Computed values

1. PbSnTe2 (lead tin telluride) (Pmm2, orthorhombic): HSE06 a-axis length 4.543 Å, unit cell dimension b 6.434 Å, lattice parameter c 13.75 Å, theoretical density 7.203 g/cm3, average nearest-neighbor distance 3.134 Å
2. Hf2TiIrO8 (hafnium titanium iridium oxide) (C2/m, monoclinic): LDA magnetization M 0.06 μB/atom
3. SmMgPO (R-3m, rhombohedral): PBEsol electronic density of states near the Fermi level (within about 0.2 eV) 2.056 states/eV per atom, DOS spin polarization near EF 99.30 %, max. atomic spin moment ms 5.111 μ_B
4. HfAlN (hafnium aluminum nitride) (P4/nmm, tetragonal): LDA formation energy -1.29 eV per atom
5. Ca-Ag-Ga compound CaAg6Ga2 (P4/mmm, tetragonal): r2SCAN-L calculated band gap Eg 0.00 eV
6. CdH12TeO9 (R3, rhombohedral): HSE06 (remark: doubtful) directional harmonic mean hole mass ⟨1/mh*⟩⁻¹ 7.088 m₀
7. C18H8N4O2 (C2/m, monoclinic), at 4 GPa: HSE06+D3 a-axis length 9.942 Å, unit cell dimension b 15.57 Å, lattice parameter c 3.496 Å, theoretical density 1.917 g/cm3, average nearest-neighbor distance 1.196 Å, smallest first-neighbour distance of oxygen 1.228 Å; vs experimental value: C18H8N4O2 (C2/m): a = 10.591, b = 16.035, c = 3.802 Å (296 K, X-ray diffraction, on the paper's own axes)
8. Ru7GeSi6 (P4/mmm, tetragonal): MACE-MPA-0 (machine-learned potential) (remark: without LO-TO splitting) highest-frequency Γ mode without LO–TO splitting 410 1/cm
9. AgPb2As3 (Cc): PBEsol formation energy 0.18 eV per atom
10. Cs2TlAlCl6 (cesium thallium aluminum chloride) (Fm-3m, cubic), +0.75% biaxial strain in the (111) plane: GLLB-SC (remark: doubtful) electron effective mass 0.51 m₀
11. Cd-Ga compound CdGa3 (Cmmm, orthorhombic): SevenNet-0 (machine-learned potential) volume per atom 20.3 Å³ per atom
12. W2Se (C2/m): LDA (remark: doubtful: it includes the strain energy of another functional's geometry) formation energy 0.13 eV per atom
13. Ni-In-Sn compound Ni2InSn3 (P42/mcm, tetragonal): r2SCAN+rVV10 electronic density of states near the Fermi level (within about 0.4 eV) 0.331 states/eV per atom, energy relative to the ordered Pn-3m structure 5.738 meV atom⁻¹
14. LaLu2TaO7 (lanthanum lutetium tantalum oxide) (Cmcm, orthorhombic), +0.75% biaxial strain in the (001) plane: r2SCAN0 lowest photon energy hν with α ≥ 10 μm⁻¹ 6.906 eV, optical reflectivity at a wavelength of 589 nm 10.59 %, index of refraction n for 589 nm light 1.965, Im(ñ) at 589 nm 0.000, index of refraction n for 193 nm light 2.429, Im(ñ) at 193 nm 0.005
15. Co-Pt-Cu-Al compound CoPt2Cu2Al (Fmm2, orthorhombic), at 12 GPa: PET-OMat-S (machine-learned potential) volume per atom 13.0 Å³ per atom
16. C2H8MnN2O4Te2 (P21/c, monoclinic), at 8 GPa: B3PW91 max. atomic spin moment ms 4.528 μ_B
17. NaLiMnS2 (sodium lithium manganese sulfide) (Cm, monoclinic): PET-OMat-S (machine-learned potential) shear modulus (VRH average) 19.76 GPa, VRH Young's modulus 50.31 GPa, Voigt-Reuss-Hill Poisson ratio ν_VRH 0.273, polycrystalline longitudinal sound velocity 4.983 km/s, shear sound speed (polycrystalline) 2.784 km/s, Debye temperature ΘD from the average sound velocity 343.3 K
18. CsICl6 (R-3, rhombohedral): mBJ directional harmonic mean hole mass ⟨1/mh*⟩⁻¹ 2.788 m₀, optical transition energy (median) 5.308 eV
19. Ta-Nb-W compound Ta4Nb3W (P4/mmm, tetragonal): r2SCAN a-axis length 3.280 Å, lattice parameter c 13.19 Å, theoretical density 13.89 g/cm3, average nearest-neighbor distance 2.832 Å
20. AlAsO4 (C2221), -2% biaxial strain in the (001) plane: HSE06 a-axis length 7.161 Å, unit cell dimension b 7.168 Å, lattice parameter c 7.270 Å, theoretical density 2.953 g/cm3, average nearest-neighbor distance 1.687 Å, smallest first-neighbour distance of oxygen 1.675 Å; vs experimental value: unstrained AlAsO4 (trigonal, P3121): density 3.359 g/cm³
21. Ca2HfTiO6 (calcium hafnium titanium oxide) (P4/mcc, tetragonal): G0W0+BSE binding energy Eb of the lowest-energy direct exciton 0.808 eV, lowest optically allowed excitonic transition energy 4.229 eV, real part of the complex refractive index at 589 nm with excitonic effects 2.189
22. ReF6 (rhenium hexafluoride) (R-3, rhombohedral), at 1 GPa: r2SCAN+D3(BJ) (V − V0)/V0 -6.371 %
23. ZrNbSnS6 (zirconium niobium tin sulfide) (P3m1, trigonal): HSE06 electronic density of states near the Fermi level (within about 0.2 eV) 0.181 states/eV per atom
24. Hf-Ti-Fe compound Hf3TiFe4 (P4/mmm, tetragonal): SevenNet-l3i5 (machine-learned potential) shear modulus (VRH average) 40.64 GPa, VRH Young's modulus 113.5 GPa, elastic stiffness coefficient c11 268.4 GPa, elastic stiffness coefficient c12 124.6 GPa, elastic stiffness coefficient c13 142.9 GPa, elastic stiffness coefficient c33 301.5 GPa
25. Sn3N4 (tin nitride) (Pnma, orthorhombic): HSEsol+SOC electron effective mass 0.14 m₀
26. Pt5Ag (P4/mmm), -0.8% biaxial strain in the (100) plane: HLE17 electronic density of states near the Fermi level (within about 0.2 eV) 1.400 states/eV per atom
27. HfV2N (hafnium vanadium nitride) (P4/nmm, tetragonal): HSE12s+SOC volume per atom 12.6 Å³ per atom
28. Pb2RuTaO6 (lead ruthenium tantalum oxide) (P4/mmm, tetragonal): SevenNet-l3i5 (machine-learned potential) minimum optical phonon frequency ω_min at the Γ point (imaginary modes negative) -44.11 1/cm
29. BaNi3Si (barium nickel silicide) (P4/nmm, tetragonal): LDA electronic density of states near the Fermi level (within about 0.2 eV) 0.834 states/eV per atom
30. Bi2O2Se (bismuth oxyselenide) (I4/mmm, tetragonal), +0.75% shear strain between [001] and [100]: HISS+SOC calculated smallest direct gap 1.765 eV
31. Co6ZnGe (cobalt zinc germanide) (P4/mmm, tetragonal), spins ferromagnetic: LDA electronic density of states near the Fermi level (within about 0.2 eV) 1.389 states/eV per atom, DOS spin polarization near EF -64.90 %, max. atomic spin moment ms 1.597 μ_B
32. GaAl5As4Sb2 (P3m1, trigonal), +5.4% shear strain between [0001] and [1-100]: revTPSS calculated band gap Eg 0.00 eV